Computed values

## rhombohedral Bi2Se3 [R-3m]
PBE+D3(BJ) results
atomic volume: 28.2 Å3/atom
expt.: volume = 28.38 Å³/atom (diffraction)

## ReWS3Se [#156]
PBE+D3(BJ) results
atomic volume: 18.0 Å3/atom

## In3P2As [#119]
DFT-PBEsol results
atomic volume: 26.3 Å3/atom

## GaAlN2 [#166]
PET-OMAD-S (machine-learned potential) results
atomic volume: 8.9 Å3/atom

## NaNbSe2 [P63/mmc]
PET-OMAD-S+D3(BJ) (machine-learned potential) results
atomic volume: 19.0 Å3/atom
expt.: volume = 20.10 Å³/atom (diffraction)

## Si4C [#160]
Tersoff (force field) results
atomic volume: 15.7 Å3/atom

## InGa4PSb4 [#8]
DFT-PBEsol results
atomic volume: 27.8 Å3/atom

## Ge3Si3N8 [Imm2]
DFT-PBEsol results
atomic volume: 9.1 Å3/atom

## Mg3CdO4 [#221]
DFT-PBE results
atomic volume: 11.0 Å3/atom

## LaY3O4I4 [I4mm]
vdW-DF-cx results
atomic volume: 23.9 Å3/atom

## CuGaSTe [#160]
PET-OMAD-S+D3(BJ) (machine-learned potential) results
atomic volume: 21.3 Å3/atom

## Ti4Fe5CoGa2 [#38]
DFT-PBE results
remark: doubtful
atomic volume: 13.3 Å3/atom

## Sr2ZrSnO6 [#123]
rigid-ion Morse (force field) results
atomic volume: 13.9 Å3/atom

## CoTe (cobalt(II) telluride) [#194]
DFT-PBE results
atomic volume: 17.8 Å3/atom

## GaAl5PSb3As2 [#6]
PET-OMat-S (machine-learned potential) results
atomic volume: 26.2 Å3/atom

## Na3AgSb4Se7S [#8]
DFT-PBEsol results
atomic volume: 24.3 Å3/atom

## In3Ga3As4PSb [Pm]
DFT-PBE results
atomic volume: 27.1 Å3/atom

## Ge3Si [#186]
DFT-PBEsol results
atomic volume: 22.1 Å3/atom

## Sr4InBi [#99]
PET-OMat-S (machine-learned potential) results
atomic volume: 41.3 Å3/atom

## SrHfO3 (strontium hafnate) [#62]
DFT-PBEsol results
atomic volume: 13.5 Å3/atom

## SnSeS [#1]
PET-OMAD-S+D3(BJ) (machine-learned potential) results
atomic volume: 22.3 Å3/atom

## AlN (aluminum nitride) [#225]
CHGNet 0.3.0 (machine-learned potential) results
atomic volume: 8.4 Å3/atom
expt.: AlN (P63mc): volume = 10.43 Å³/atom (diffraction)

## YScTa2O8 [#3]
DFT-PBEsol results
atomic volume: 12.0 Å3/atom

## brookite titanium dioxide [#61]
Buckingham (force field) results
atomic volume: 10.6 Å3/atom
expt.: volume = 10.72 Å³/atom (diffraction)